Calculated properties

| Formula | Space group | Case | Method | Remark | Result | measured |
|---|---|---|---|---|---|---|
| MgZnO2 | R-3m | +1% uniaxial strain along [1-100] | PBEsol | - | energy relative to the unstrained structure 0.650 meV/atom; tension-positive uniaxial stress 2.366 GPa | - |
| Al2Se2ClBr | Pmm2 | - | PET-MAD-S 1.6+D3(BJ) (machine-learned potential) | - | enthalpy of formation -1.2 eV per atom | - |
| KNbS3 | R3m | - | PBE | - | enthalpy of formation -1.0 eV per atom | - |
| diamond-cubic Ge | Fd-3m | - | PBE | - | ρ_calc 5.057 g/cc; mean nearest-neighbour distance 2.493 Å; unit-cell parameter a 5.757 Å; average of the 4 shortest interatomic distances from the Ge site 2.493 Å | density 5.32 g/cm³ (fcc, 293 K), a = 5.657 Å (single crystal, p-type, net acceptors 3e16 cm-3) |
| ordered Ge1.5Si1.5N4 | R3 | [0001]–[11-20] shear strain: +1.5% | HSE06@PBE | - | theoretical band gap 4.6 eV | - |
| CsScMo2O8 | P-3m1 | +0.5% uniaxial strain parallel to [1-100] | PBE | - | energy relative to the unstrained structure 0.091 meV/atom; tension-positive uniaxial stress 0.307 GPa | - |
| ordered Cd0.5Hg0.5Te | P3m1 | -1% (0001) biaxial strain | PET-OMat-S+D3(BJ) (machine-learned potential) | - | energy relative to the unstrained structure 1.472 meV/atom; mean in-plane stress σ∥ (positive = tensile) -0.694 GPa | - |
| Pb2SiSe4 | P21/c | -0.75% (001) biaxial strain | GFN1-xTB (tight binding) | - | V/N 25 Å^3/atom | unstrained Pb2SiSe4 (P21/c): volume 27.97 Å³/atom (diffraction) |
| Pd2Si | P63/mmc | under an applied pressure of 3 GPa | PBEsol | - | V/N 14 Å^3/atom | Pd2Si (P-62m) at ambient pressure: volume 13.94 Å³/atom (diffraction) |
| LiAlO2 | P63/mmc | - | r2SCAN | - | V/N 10 Å^3/atom | LiAlO2 (P41212): volume 10.52 Å³/atom (diffraction) |
| rock-salt CaS | Fm-3m | +1.5% (001) biaxial strain | r2SCAN | - | directionally averaged hole effective mass (harmonic mean) 0.533 m0 | - |
| TeMoO6 | P4mm | - | PET-OMAD-S (machine-learned potential) | without LO-TO splitting | highest phonon wavenumber at q = 0 (without LO–TO splitting) 919 1/cm | - |
| TaMoSSe3 | P3m1 | - | r²SCAN+rVV10 | - | density of states within about 0.2 eV of the Fermi energy 0.418 states/eV per atom | - |
| Ag3Bi2SbS6 | P-3m1 | at 6 GPa | SevenNet-0 (machine-learned potential) | - | V/N 21 Å^3/atom | - |
| Zr3WRu2Si3 | Amm2 | +0.5% (100) biaxial strain | MACE-MPA-0 (machine-learned potential) | - | V/N 16 Å^3/atom | - |
| MgLa2ZrO6 | P21/c | - | PBEsol | - | unit-cell parameter a 5.636 Å; b 5.761 Å; lattice parameter c 9.792 Å; ρ_calc 6.226 g/cc; mean nearest-neighbour distance 2.143 Å; angle β between the conventional lattice vectors a and c 124.8 deg | - |
| 14H-SiC | P3m1 | +0.8% uniaxial strain parallel to [1-100] | PET-OMat-S (machine-learned potential) | - | energy relative to the unstrained structure 0.921 meV/atom; tension-positive uniaxial stress 3.553 GPa | - |
| LaScAl2O6 | R3 | - | MACE-MPA-0+D3(BJ) (machine-learned potential) | - | bulk elastic modulus 185 GPa | - |
| ReSSe | P-3m1 | - | PW91 | doubtful: it includes the strain energy of another functional's geometry | enthalpy of formation -0.2 eV per atom | - |
| LuTaO4 | P-4m2 | - | HSE06 | - | theoretical band gap 3.8 eV | - |
| MnB2 | P6/mmm | +2.25% (0001) biaxial strain | LDA | - | density of states within about 0.4 eV of the Fermi energy 0.301 states/eV per atom; maximum site-projected spin moment 2.005 μB | unstrained MnB2 (P6/mmm): ordered moment 2.6 μB (for Mn, 77 K) |
| K3FeSi2O7 | P63/mmc | - | PBE+U | - | enthalpy of formation -2.6 eV per atom | - |
| TiWZrC2 | R3m | - | PET-OMat-S (machine-learned potential) | without LO-TO splitting | highest phonon wavenumber at q = 0 (without LO–TO splitting) 592 1/cm | - |
| Na2FeO4 | Cmcm | - | PBEsol | - | magnetization M 0.3 μ_B/atom | - |
| SrCaGa2H2F8 | I4/mmm | - | PBE0@PBE | - | theoretical minimum direct band gap 7.182 eV | - |
| ScB5As6 | Amm2 | - | LDA | - | enthalpy of formation 0.5 eV per atom | - |
| Nb2S5 | Pmm2 | - | MACE-MPA-0 (machine-learned potential) | - | lowest zone-center optical phonon frequency (negative if imaginary) -71.37 1/cm | - |
| ordered CdS0.5Se0.5 | P4/mmm | - | PBE | doubtful | density of states within about 0.2 eV of the Fermi energy 0.078 states/eV per atom | - |
| Ag2SnWS6 | R3 | - | r2SCAN | doubtful: it includes the strain energy of another functional's geometry | enthalpy of formation -0.2 eV per atom | - |
| CuIn4GaS8 | F-43m | -2% (111) biaxial strain | PBE | - | unit-cell parameter a 10.61 Å; ρ_calc 4.725 g/cc; mean nearest-neighbour distance 2.409 Å; shortest bond length from Cu to its first coordination sphere 2.313 Å; longest center-to-vertex distance in the Cu coordination polyhedron 2.328 Å; lattice strain perpendicular to the (111) planes 1.467 % | - |
| cubic LaAlO3 | Pm-3m | +2% [110] uniaxial strain, lateral dimensions fixed | HSE06@PBE | - | theoretical minimum direct band gap 5.133 eV | unstrained LaAlO3 (perovskite, R-3c): band gap 5.6 eV |
| TiSeTe | - | isolated sheet, constrained to the HfSeTe lattice | PBE | doubtful | electron work function 5.0 eV | - |